{"formula": "Ba3In2O6", "sg": "I4/mmm", "case": "temperature: 300", "xc": "HSE06", "phonon thermal conductivity along c at 300 K from Boltzmann transport calculations with the HSE06 hybrid functional [W/m-K]": 1.48}
{"formula": "ZrGeO3", "sg": "#148", "xc": "r2SCAN+U+rVV10", "average volume per atom [Å3/atom]": 16}
{"formula": "lithium indium aluminum telluride Li2InAlTe4", "sg": "#82", "xc": "r2SCAN", "maximum directional lattice thermal conductivity at 300 K from the Boltzmann transport equation with r2SCAN [W/m-K]": 6.12}
{"formula": "terbium manganese oxide TbMnO3", "sg": "#62", "xc": "r2SCAN", "average volume per atom [Å3/atom]": 11, "experiment": "volume 11.49 Å³/atom (diffraction)"}
{"formula": "indium tantalum selenide InTa2Se4", "sg": "#187", "xc": "r2SCAN", "average volume per atom [Å3/atom]": 24}
{"formula": "CuPN2", "sg": "#122", "xc": "r2SCAN+rVV10", "average volume per atom [Å3/atom]": 10}
{"formula": "magnesium rhodium germanide Mg5Rh6Ge", "sg": "#71", "xc": "r2SCAN", "shear modulus μ [GPa]": 77, "Young's modulus E [GPa]": 194}
{"formula": "defect chalcopyrite CdIn2Te4", "sg": "I-4", "xc": "PBEsol, with HSE06's band energies", "hole transport relaxation time τ_h [fs]": 38, "hole mobility along the highest-mobility axis (full matrix elements) [cm²/(V s)]": 130, "p-type Seebeck coefficient magnitude predicted by that model for 10¹⁸ carriers/cm³ [uV/K]": 390, "HSE06 valence-band density-of-states mass [m_0]": 0.47, "hole weighted mobility μ_w (mobility × DOS mass^(3/2)) [cm²/(V s)]": 37, "basal-plane hole mobility (tetragonal, trigonal or hexagonal crystal) [cm²/(V s)]": 130}
{"formula": "silver bismuth oxide Ag4Bi2O5", "sg": "#52", "xc": "r2SCANh", "static dielectric constant ε_0": 15}
{"formula": "scandium aluminum boride ScAl2B6", "sg": "#55", "xc": "r2SCAN", "shear modulus μ [GPa]": 140, "Young's modulus E [GPa]": 339}
{"formula": "scandium bromide ScBr", "sg": "#166", "xc": "r2SCAN+D4", "remark": "the magnetic order is undecided", "magnetization M [Bohr magnetons per atom]": 0.4}
{"formula": "ScTe5", "sg": "P-1", "xc": "HSE06", "E_f [eV atom⁻¹]": -0.4}